Computed values

When Zn2Si33C35 in R3 (well-separated dopants) is calculated with HSE06 hybrid DFT (remark: doubtful: the moment doesn't fit the electron count, so bands are partly filled on this k-mesh), the calculated largest spacing between adjacent energy levels near the Fermi level is 1.984 eV, the calculated HOMO-LUMO gap is 0.000 eV, the total magnetic moment per cell is 1.5 μB and the maximum spin magnetic moment on a single atom is 0.233 μB. When a neutral Ga vacancy (site 1 of 3) in AlGa3N3P in Pm (32-site supercell) is calculated with revPBE0, the calculated largest spacing between adjacent energy levels near the Fermi level is 0.479 eV and the calculated HOMO-LUMO gap is 0.000 eV. When CoAgF4 in Cmmm is calculated with r2SCANh (remark: not the ground state), the calculated largest spacing between adjacent energy levels near the Fermi level is 1.245 eV, the calculated HOMO-LUMO gap is 1.245 eV and the maximum spin magnetic moment on a single atom is 3.234 μB. When Rb replacing K (6-fold site) in ReK3H6 in Fm-3m (1 out of 12) is calculated with HSE06 hybrid DFT (remark: doubtful), the calculated largest spacing between adjacent energy levels near the Fermi level is 1.317 eV and the calculated HOMO-LUMO gap is 1.317 eV. We ran MVS on α-arsenic telluride in C2/m and found that its calculated largest spacing between adjacent energy levels near the Fermi level is 0.862 eV and its calculated HOMO-LUMO gap is 0.862 eV. Experimentally, it has a band gap of 1.0 eV (298 K). We ran HSE06 hybrid DFT on Cd12Be3As2Se13 in I-4 (well-separated dopants) and found that its calculated largest spacing between adjacent energy levels near the Fermi level is 1.171 eV, its calculated HOMO-LUMO gap is 0.199 eV, its total magnetic moment per cell is 2 μB and its maximum spin magnetic moment on a single atom is 0.273 μB. We ran r2SCAN meta-GGA on S replacing Br in EuBrI in Pnma (1 out of 8) and found that its calculated largest spacing between adjacent energy levels near the Fermi level is 1.655 eV and its calculated HOMO-LUMO gap is 0.000 eV. When Ge replacing Ga in Ga2CuAsS2 in I-4m2 (1 out of 10) is calculated with HSE06 hybrid DFT (remark: doubtful), the calculated largest spacing between adjacent energy levels near the Fermi level is 0.726 eV, the total magnetic moment per cell is 0.000 μB and the maximum spin magnetic moment on a single atom is 0.000 μB. We ran r2SCAN meta-GGA on Mo substituting for Nb in BiNbO4 in C2/c (1 in 4) and found that its calculated largest spacing between adjacent energy levels near the Fermi level is 1.417 eV and its calculated HOMO-LUMO gap is 0.701 eV. Measurements on undoped BiNbO4 (Pnna) find a band gap of 3.08 eV (powder, diffuse reflectance). When Cd replacing Cu in copper(III) fluoride in P6322 (1 out of 6) is calculated with r2SCAN+D4, the calculated largest spacing between adjacent energy levels near the Fermi level is 0.891 eV and the calculated HOMO-LUMO gap is 0.000 eV. When Mg2Si in Fm-3m is calculated with HSE06 hybrid DFT, the calculated largest spacing between adjacent energy levels near the Fermi level is 0.597 eV and the calculated HOMO-LUMO gap is 0.597 eV. In the lab, it shows a band gap of 0.78 eV (antifluorite). We ran r2SCAN50 on In replacing Sr in strontium peroxide in Cmcm (1 out of 12) and found that its calculated largest spacing between adjacent energy levels near the Fermi level is 4.401 eV, its calculated HOMO-LUMO gap is 4.401 eV, its total magnetic moment per cell is 1 μB and its maximum spin magnetic moment on a single atom is 0.528 μB. When Co replacing Fe in FeLiO3 in R-3 (1 out of 8) is calculated with HSE06 hybrid DFT, the calculated largest spacing between adjacent energy levels near the Fermi level is 2.073 eV, the calculated HOMO-LUMO gap is 2.073 eV, the total magnetic moment per cell is 1 μB and the maximum spin magnetic moment on a single atom is 2.766 μB. We ran r2SCAN+rVV10 on a neutral Te antisite on the Li site (6-fold site) in MnLi2TeO6 in C2 (30-site supercell) and found that its calculated largest spacing between adjacent energy levels near the Fermi level is 0.680 eV and its calculated HOMO-LUMO gap is 0.649 eV. When Sb replacing Se (3-fold site) in CuScSe2 in P3m1 (1 out of 18) is calculated with HSE06 hybrid DFT, the calculated largest spacing between adjacent energy levels near the Fermi level is 0.997 eV and the calculated HOMO-LUMO gap is 0.000 eV. We ran HSE06 hybrid DFT on As replacing In in chalcopyrite silver indium selenide (1 out of 8) and found that its calculated largest spacing between adjacent energy levels near the Fermi level is 0.841 eV and its calculated HOMO-LUMO gap is 0.841 eV. Experiment gives undoped AgInSe2 (I-42d) a band gap of 1.2 eV (powder, optical band gap). We ran HSE06 hybrid DFT on K2RbSbBr6 in R3 and found that its calculated largest spacing between adjacent energy levels near the Fermi level is 3.966 eV and its calculated HOMO-LUMO gap is 3.966 eV. We ran DD-PBE0 on As replacing Se in GaKSe2 in C2/c (1 out of 16) (remark: doubtful) and found that its calculated largest spacing between adjacent energy levels near the Fermi level is 2.125 eV. When silver tetrafluoroborate in Cmcm is calculated with HSE06 hybrid DFT, the calculated largest spacing between adjacent energy levels near the Fermi level is 5.253 eV and the calculated HOMO-LUMO gap is 5.253 eV. When Ag replacing Ni in barium nickelate in P63mc (1 out of 6) is calculated with HSE06 hybrid DFT (remark: doubtful), the calculated largest spacing between adjacent energy levels near the Fermi level is 0.938 eV. We ran HSE03 on Bi replacing Se (site 3 of 3) in MoWSSe3 in P2/m (1 out of 12) and found that its calculated largest spacing between adjacent energy levels near the Fermi level is 0.868 eV and its calculated HOMO-LUMO gap is 0.000 eV. We ran DFT (PBEsol) on a neutral H interstitial defect in MnMg3N3 in P-3 (42-site supercell) and found that its calculated largest spacing between adjacent energy levels near the Fermi level is 0.314 eV and its calculated HOMO-LUMO gap is 0.314 eV. When SnGe4S2Te3 in Cm is calculated with r2SCAN meta-GGA, the calculated largest spacing between adjacent energy levels near the Fermi level is 0.428 eV and the calculated HOMO-LUMO gap is 0.428 eV. When V substituting for Ti (site 1 of 2) in hexagonal BaTiO3 in P63/mmc (1 in 6) is calculated with optB86b-vdW (remark: doubtful: the cell's symmetry or starting geometry may have kept it from a lower structure), the calculated largest spacing between adjacent energy levels near the Fermi level is 1.117 eV and the calculated HOMO-LUMO gap is 0.000 eV. In the lab, BaTiO3 (perovskite) shows a band gap of 3.2 eV (approximate, undoped).